## tetragonal tungsten triselenide (WSe₃) (P4/nmm)
DFT (LDA) results
volume per atom: 31.5 Å^3/atom

## InAlN2 (P3m1), +1.5% uniaxial strain along [0001]
PET-OMat-S (machine-learned potential) results
volume per atom: 13.4 Å^3/atom

## rhombohedral LaLuAl₂O₆ (R32), -1.2% biaxial strain in the (0001) plane
PET-MAD-S 1.6 (machine-learned potential) results
volume per atom: 10.2 Å^3/atom

## PdVSi2 (Pmc21)
PET-OMat-S (machine-learned potential) results
Voigt–Reuss–Hill shear modulus: 63.04 GPa
Young's modulus (Voigt–Reuss–Hill average): 165.7 GPa
ν_VRH: 0.314
polycrystalline P-wave velocity: 6.155 km/s
transverse wave speed cT in a polycrystalline solid: 3.204 km/s
ΘD (elastic): 438.4 K

## AgCuPdSb (F-43m)
DFT (r2SCAN) results
remark: without LO-TO splitting
maximum zone-center phonon frequency (no LO-TO splitting): 138 cm^-1

## tetragonal Li₂BC₂ (I4/mmm)
DFT-PBEsol results
density of states N(E) averaged over approximately EF ± 0.2 eV: 0.282 states/eV per atom

## trigonal Mg₂Zn₂S₃Se (P3m1)
DFT (r2SCAN) results
c13: 40.60 GPa
c33: 114.9 GPa
c44: 21.41 GPa
ν_VRH: 0.326
polycrystalline P-wave velocity: 5.432 km/s
transverse wave speed cT in a polycrystalline solid: 2.762 km/s

## Hf2Pt2S7Se (Cm)
PBE0 results
calculated minimum direct band gap: 2.515 eV

## γ-lithium aluminate, +0.8% biaxial strain in the (001) plane
PBE0@PBE results
calculated minimum direct band gap: 7.145 eV

## orthorhombic TiTaSi₂ (Pmm2), at 2.5 GPa
AM05 results
density of states N(E) averaged over approximately EF ± 0.4 eV: 0.533 states/eV per atom

## monoclinic HgZn₇S₆Se₂ (Cm)
DFT-PBE results
calculated minimum direct band gap: 1.177 eV

## trigonal RuCo₂Si₆ (P3̄m1)
PET-OMat-S (machine-learned potential) results
remark: without LO-TO splitting
maximum zone-center phonon frequency (no LO-TO splitting): 356 cm^-1

## tetragonal Ba₃Mo₂O₇ (I4/mmm), -3% biaxial strain in the (110) plane
DFT-PBEsol results
volume per atom: 13.8 Å^3/atom

## Cs2Pb2Cl3I3 (Pmm2)
PBE+rVV10L results
calculated minimum direct band gap: 1.879 eV

## Y2Ru2GeSi (Pmn21)
PET-OMat-S (machine-learned potential) results
lowest q = 0 optical phonon frequency ν_opt (minus sign if imaginary): 105.3 cm^-1

## rutile germanium dioxide (P4₂/mnm), started as rutile
MACE-MPA-0 (machine-learned potential) results
remark: doubtful: it includes the strain energy of another functional's geometry
E_f: -1.78 eV atom⁻¹
expt.: formation enthalpy = -580.1 kJ/mol (298.15 K)